Q: What does PET-OMat-S (machine-learned potential) give for Y2TiCu6 (space group P6/mmm, #191)?
A: The volume is 16.6 Å³/atom.

Q: What does r²SCAN+rVV10 give for Ga2B4N5Sb (space group P3m1, #156)?
A: The volume is 11.0 Å³/atom.

Task: estimate the DFT (PBEsol) result for CuAg2VS3Se (space group Cm, #8).
Answer: volume 23.4 Å³/atom

Q: What does HSE06+D3 give for CI3F3Si (space group C2/m, #12) (3 GPa)?
A: The volume is 23.7 Å³/atom.

Q: What does DFT (PBEsol) give for IrSbTe (space group P213) (+1% biaxial strain in the (111) plane)?
A: The volume is 22.1 Å³/atom.

Q: What does hybrid DFT (HSE06) give for KSeO4 (space group P-1) (+1.5% uniaxial strain along [100])?
A: The volume is 18.3 Å³/atom.

Task: estimate the PET-MAD-S 1.6 (machine-learned potential) result for Ti4GaSn (space group P-6m2, #187) ((0001) biaxial strain, ε = +0.5%).
Answer: volume 17.3 Å³/atom

Task: estimate the MACE-MPA-0 (machine-learned potential) result for Bi2Si2O7 (space group C2/m, #12) ((001) biaxial strain, ε = +0.5%).
Answer: volume 14.3 Å³/atom

Q: What does PET-OMAD-S (machine-learned potential) give for TiPdZn6 (space group C2/m)?
A: The volume is 14.1 Å³/atom.

Task: estimate the DFT (r2SCAN) result for Ti2CoPd2Si4 (space group P-3m1, #164) (ε_[11-20] = +1.6%, uniaxial).
Answer: volume 15.5 Å³/atom

Q: What does PET-OMAD-S (machine-learned potential) give for Pb2Cd2SnS5 (space group I4mm, #107) ((110) biaxial strain, ε = +0.5%)?
A: The volume is 23.3 Å³/atom.

Q: What does CHGNet 0.3.0 (machine-learned potential) give for Ca3WO6 (space group P21/c) (+1.2% uniaxial strain along [100])?
A: The volume is 13.4 Å³/atom.
In experiments on unstrained Ca3WO6 (P21/c), the volume is 12.91 Å³/atom (diffraction).